Simulation summary

crystal  space group  system  experiment  theory  remark  result
Ge₅SnS₄Se₂  P-3m1  -  -  PET-OMAD-S (machine-learned potential)  -  compression modulus 65 GPa
ordered Cd₀.₈Zn₀.₂S₀.₈Se₀.₂  R3m  -  -  DFT (r2SCAN)  -  E_form -0.8 eV/atom
BaMg₂SeS₂  Immm  +1.5% uniaxial strain along [001]  -  DFT (r2SCAN)  -  lowest ω_opt(Γ) (< 0 if imaginary) 52.44 cm-1; mean electronic dielectric constant ε∞ 4.822; orientationally averaged refractive index in the long-wavelength limit 2.196
AuLiCuPSe₄  I-4  +1.5% uniaxial strain along [001]  -  hybrid DFT (HSE06)  -  calculated minimum direct band gap 1.508 eV; strain energy 0.490 meV/atom; uniaxial stress (+ tensile, − compressive) 0.478 GPa
1T-titanium disulfide  -  +3.38% shear strain between [11-20] and [1-100]  unstrained TiS2 (P-3m1): band gap 0.2 eV (approximate, degenerate semiconductor)  rVV10  -  calculated band gap 0.0 eV
CIN  R3m  -  highest zone-centre phonon 2172 cm⁻¹ (78 K, Raman)  vdW-DF2  without LO-TO splitting  maximum zone-center phonon frequency (no LO-TO splitting) 2169 cm-1
yttrium tungsten nitride (YWN₃)  P2₁/m  -  -  PET-MAD-S 1.6 (machine-learned potential)  -  E_form -1.2 eV/atom
Pb2LaNbO6  I4/m  -  -  DFT (r2SCAN)  -  E_form -2.4 eV/atom